We ran MACE-MPA-0 (machine-learned potential) on Al₃IrHf₂ [R3̄m] and found that its volume is 16.9 Å^3/atom.

When CdBe₃S₃Se [R3m] is calculated with PET-MAD-S 1.6+D3(BJ) (machine-learned potential), the volume is 17.1 Å^3/atom.

When ZrTi3C2S2 [P3m1] is calculated with LDA, the volume is 12.5 Å^3/atom.

When Co4P4SeS3 [R3] is calculated with PET-OMat-S (machine-learned potential), the volume is 13.6 Å^3/atom.

When Nb6PtAl [Pm-3] is calculated with optPBE-vdW, the volume is 17.6 Å^3/atom.

When Al₂BeTe₄ [I4̄] is calculated with PET-OMat-S (machine-learned potential), the volume is 29.5 Å^3/atom.

When PbLaKF₆ [P3] is calculated with r2SCAN, the volume is 15.5 Å^3/atom.

We ran PBEsol on Bi₂PbZn [I4̄2d] and found that its volume is 35.4 Å^3/atom.

When AlZn₂Au₃ [Cmmm] (at 7.5 GPa) is calculated with r2SCAN, the volume is 15.0 Å^3/atom.

When ZnRa₂SeO₆ [Fm3̄m] is calculated with PET-MAD-S 1.6 (machine-learned potential), the volume is 13.1 Å^3/atom.

When Sn7Ge3Si2 [P3m1] is calculated with GFN1-xTB (tight binding), the volume is 29.2 Å^3/atom.

We ran vdW-DF-cx on chalcopyrite CuBSe2 [I-42d] and found that its volume is 17.4 Å^3/atom.

When NiCs₂F₅ [P4/mmm] (-1.2% uniaxial strain along [001]) is calculated with PET-OMat-S (machine-learned potential), the volume is 21.7 Å^3/atom.

We ran LDA on YFe2Ga2C [P4/mmm] and found that its volume is 12.9 Å^3/atom.

We ran r2SCAN+rVV10 on Ru₅Mo [P6̄2m] and found that its volume is 13.7 Å^3/atom.

We ran r2SCAN on PtTa [P4/mmm] and found that its volume is 16.1 Å^3/atom.

When Pt₅CdSb [P4/mmm] is calculated with r2SCAN+D3(BJ)-ATM, the volume is 17.3 Å^3/atom.

When Ga3Al3Sb5As [P3m1] is calculated with r2SCAN, the volume is 28.0 Å^3/atom.

When Tl₃Ag₃TeSe₅ [Cm] is calculated with r2SCAN, the volume is 24.2 Å^3/atom.

We ran PBEsol on CoRu₃Nb₂ [R3̄m] and found that its volume is 14.4 Å^3/atom.

We ran PBEsol on Ni₅Mo [Cmmm] (at 2 GPa) and found that its volume is 11.0 Å^3/atom.

Experiment gives ZrO2 (P21/c) a volume of 11.70 Å³/atom (diffraction). We ran HSEsol on rutile-type ZrO₂ [P4₂/mnm] and found that its volume is 12.5 Å^3/atom.

When MgSbS₂Cl [C2/m] is calculated with PET-OMAD-S (machine-learned potential), the volume is 21.9 Å^3/atom.

We ran SCAN+rVV10 on AuCsF₆ [R3̄m] and found that its volume is 17.4 Å^3/atom.